## BaSrHf2O6 [Imm2]
G0W0 with spin-orbit coupling results
theoretical band gap: 6.02 eV

## Cs1 S6 Ta2 Tl1 [P3m1]
HSE06 results
theoretical band gap: 0.88 eV

## K2 Ru1 Sb2 [Ibam]
HSE06 results
theoretical band gap: 0.00 eV

## Cs1 Te3 Tm1 Zn1 [Cmcm]
r2SCAN results
remark: 4f levels left out
theoretical band gap: 1.77 eV

## Rb3KNa2P2 [P-3m1]
DD-RSH-CAM with spin-orbit coupling results
theoretical band gap: 1.28 eV

## Ag1 F7 K1 V1 [Imma]
r2SCAN+U results
theoretical band gap: 0.31 eV

## V3Re5 [Cmmm]
PBE results
theoretical band gap: 0.00 eV

## Ba1 Mn1 S4 [I-42d]
r2SCAN results
theoretical band gap: 1.60 eV

## Cs6Cu4O9 [Cm]
r2SCAN results
theoretical band gap: 0.45 eV

## Ca1 H5 Mg1 Rh1 [P4/nmm]
DD-r2SCANH with spin-orbit coupling results
theoretical band gap: 1.31 eV

## O3 Sb2 [P2<sub>1</sub>/c]
HSE06 results
theoretical band gap: 4.05 eV
experimental value: O3 Sb2 (phase not stated): band gap = 4.2 eV

## I-Cu<sub>2</sub>WS<sub>4</sub>
r2SCAN+rVV10 results
theoretical band gap: 1.61 eV
experimental value: band gap = 2.1 eV (powder, diffuse reflectance)

## YMnIn [P63/mmc]
r2SCAN results
theoretical band gap: 0.00 eV

## I4 Mo3 Se4 W1 [R3m], start: r²SCAN
GW (G₀W₀@r2SCAN) results
theoretical band gap: 1.69 eV

## F2 Fe1 Na1 O1 [Pna2<sub>1</sub>]
r2SCAN+U results
theoretical band gap: 2.87 eV

## Au1 Bi2 Ir1 La2 [P-4m2]
r2SCAN results
theoretical band gap: 0.00 eV